{"compound": "SrAg4Ge2", "space_group": "Cmmm", "method": "r²SCAN", "rigidity modulus [GPa]": 29.7, "E-modulus [GPa]": 78.6, "Poisson's ratio σ": 0.32, "density [g cm⁻³]": 7.74, "K [GPa]": 72.7, "universal anisotropy index (5G_V/G_R + K_V/K_R − 6)": 0.76}
{"compound": "Li2RhH4", "space_group": "I4/mmm", "method": "r²SCAN", "calculated band gap E_g [eV]": 0.00}
{"compound": "SrZn4", "space_group": "I4/mmm", "method": "r²SCAN", "average partial charge on strontium by Bader partitioning [e]": 1.38, "average partial charge on zinc by Bader partitioning [e]": -0.34}
{"compound": "Ca3Ni8In4", "space_group": "P6_3mc", "method": "r²SCAN", "interband ε_2 at 3 eV": 9.3, "interband ε_2 at 5 eV": 4.7}
{"compound": "Nb2BP", "space_group": "P6_3/mmc", "method": "r²SCAN", "rigidity modulus [GPa]": 144, "E-modulus [GPa]": 352, "Poisson's ratio σ": 0.22, "density [g cm⁻³]": 6.67, "K [GPa]": 212, "universal anisotropy index (5G_V/G_R + K_V/K_R − 6)": 0.44}
{"compound": "MnCuSb", "space_group": "F-43m", "method": "r²SCAN", "rigidity modulus [GPa]": 39.5, "E-modulus [GPa]": 102, "Poisson's ratio σ": 0.30, "density [g cm⁻³]": 7.08, "K [GPa]": 83.9, "universal anisotropy index (5G_V/G_R + K_V/K_R − 6)": 0.27, "measured": "bulk modulus 58.2 GPa (powder, synchrotron XRD in a diamond anvil cell)"}
{"compound": "Sc2Cr3Ge4", "space_group": "P2_1/c", "method": "r²SCAN", "n(Sc 3d) per atom summed over filled states": 1.9, "DOS-weighted average of E − E_F over occupied Sc 3d states [eV]": -2.26, "n(Cr 3d) per atom summed over filled states": 5.1, "DOS-weighted average of E − E_F over occupied Cr 3d states [eV]": -2.13, "n(Ge 4s) per atom summed over filled states": 1.4, "DOS-weighted average of E − E_F over occupied Ge 4s states [eV]": -9.25}
{"compound": "ordered spinel Li2NiGe3O8", "method": "r2SCAN+U", "bulk modulus [GPa]": 148}